[DFT-PBEsol] TaTe2 in P63/mmc, hexagonal: DOS near E_F (about ±0.4 eV) = 0.578 states/eV per atom
[DFT-PBE] CoAg2Cu in R3m, rhombohedral, under uniaxial strain of -2% in the [0001] direction: average volume per atom = 14.7 Å^3/atom
[DFT-PBE] YOCl in P4/nmm, on the lattice of CeOCl (remark: without LO-TO splitting): highest optical phonon frequency at Γ = 450 1/cm
[DFT-PBEsol] ordered Cd0.5Zn0.5O in P3m1, trigonal, +1.2% isotropic strain within the (0001) plane: lattice parameter a = 3.414 Å, unit-cell parameter c = 5.564 Å, density = 6.205 g/cc, mean nearest-neighbour (NN) spacing = 2.022 Å, shortest Zn–X distance (X in the first shell) = 1.942 Å, longest Zn–X distance (X = first-shell neighbor) = 2.043 Å
[DFT-PBEsol] YAl2N3 in Cmc21, orthorhombic: directionally averaged hole effective mass (harmonic mean) = 1.271 m_0
[PBE+U] Eu4Pd8Cu4C in P4/mmm, tetragonal: largest local magnetic moment (spin contribution) = 6.720 μB
[PBE0@PBE] rutile SnO2 in P42/mnm, tetragonal: calculated bandgap energy = 3.05 eV [observed: band gap 3.5 eV (rutile)]
[DFT (LDA)] Ni3Al4 in C2/m, monoclinic (remark: doubtful: it includes the strain energy of another functional's geometry): E_f = -0.42 eV per atom
[DFT-r2SCAN] Ge2BiSc3Te8 in Pm, monoclinic: density = 5.272 g/cc, mean nearest-neighbour (NN) spacing = 2.851 Å, lattice parameter a = 7.298 Å, cell length b = 4.236 Å, unit-cell parameter c = 15.39 Å, conventional unit cell angle β = 90.48 °
[DFT-PBEsol] Na4RuIrO6 in C2, monoclinic: average volume per atom = 11.2 Å^3/atom
[AM05] Zr3Co3GeSi2 in P-6, hexagonal: DOS near E_F (about ±0.2 eV) = 0.749 states/eV per atom
[PBE+U] Cr2Ti2O7 in C2/m, monoclinic: net spin moment = 0.00 μ_B/atom
[SevenNet-0 (machine-learned potential)] wurtzite HgSe in P63mc: average volume per atom = 30.9 Å^3/atom [observed: HgSe (F-43m): volume 28.07 Å³/atom (diffraction)]
[DFT-PBE] Ba4HfZrNb2O12 in P4/mmm, tetragonal: average volume per atom = 14.5 Å^3/atom
[HSE06@PBE] ferroelectric LiNbO3 in R3c, rhombohedral, under uniaxial strain of +1.2% in the [0001] direction: calculated bandgap energy = 5.45 eV [observed: unstrained LiNbO3 (R3c): optical gap 3.85 eV (optical absorption)]
[DFT-r2SCAN] Ba2TaSnO6 in P4/mmm, tetragonal: density = 7.388 g/cc, mean nearest-neighbour (NN) spacing = 2.203 Å, lattice parameter a = 6.029 Å, unit-cell parameter c = 4.145 Å, average Ba-site bond length (12 nearest neighbors) = 2.990 Å
[DFT-PBE] AlTaO4 in Cmmm, orthorhombic, +2% isotropic strain within the (100) plane (remark: without LO-TO splitting): highest optical phonon frequency at Γ = 803 1/cm
[MACE-MPA-0 (machine-learned potential)] KBiPb2O6 in I-42m (remark: without LO-TO splitting): highest optical phonon frequency at Γ = 601 1/cm
[DFT-r2SCAN] Ga3As2Sb in P3m1, trigonal, constrained to the In3As2Sb lattice: mean nearest-neighbour (NN) spacing = 2.655 Å, average Ga-site bond length (4 nearest neighbors) = 2.713 Å
[DFT (LDA)] Al2PAs in P-4m2: density = 3.150 g/cc, mean nearest-neighbour (NN) spacing = 2.379 Å, lattice parameter a = 3.906 Å, unit-cell parameter c = 5.524 Å, average Al-site bond length (4 nearest neighbors) = 2.392 Å
[DFT-PBEsol] GeTi3O8 in C222, orthorhombic (remark: without LO-TO splitting): highest optical phonon frequency at Γ = 806 1/cm
[DFT-r2SCAN] LaZn2 in Imma, orthorhombic, -0.8% isotropic strain within the (001) plane: longest La–X distance (X = first-shell neighbor) = 3.901 Å, out-of-plane strain ε_⊥ for the (001) orientation = 1.299 %
[DFT-PBE] MnFe3P2 in Pm, monoclinic: net spin moment = 1.17 μ_B/atom
[MACE-MPA-0+D3(BJ) (machine-learned potential)] Ga3ScO6 in R32, rhombohedral: transverse sound velocity v_t of the polycrystalline aggregate = 3.801 km/s, Debye characteristic temperature from elastic data = 582.4 K
[HSE03] InGa2AlAs4 in Cm, monoclinic: calculated minimum vertical band gap = 0.853 eV
[DFT-PBE] PbSn4Se5 in I4/mmm, tetragonal (remark: without LO-TO splitting): highest optical phonon frequency at Γ = 139 1/cm
[DFT-PBEsol] BaHgTe2 in R-3m: lattice parameter a = 4.670 Å, unit-cell parameter c = 21.99 Å, density = 7.112 g/cc, mean nearest-neighbour (NN) spacing = 3.187 Å
[DFT-PBEsol] BaHfS3 in P4mm, tetragonal: directionally averaged hole effective mass (harmonic mean) = 0.557 m_0
[SCAN] GeSiN2O in Cm, monoclinic, -1.2% isotropic strain within the (001) plane: average volume per atom = 12.7 Å^3/atom
[vdW-DF-C09] HfMo3N4 in Cmmm, orthorhombic: calculated bandgap energy = 0.00 eV
[SevenNet-0 (machine-learned potential)] PbSnO3 in Amm2, orthorhombic: average volume per atom = 14.3 Å^3/atom [observed: PbSnO3 (Fd-3m): volume 15.39 Å³/atom (diffraction)]
[DFT (LDA)] ordered Hf0.5Ti0.5O2 in I-4m2, tetragonal, at p = 20 GPa: average volume per atom = 11.2 Å^3/atom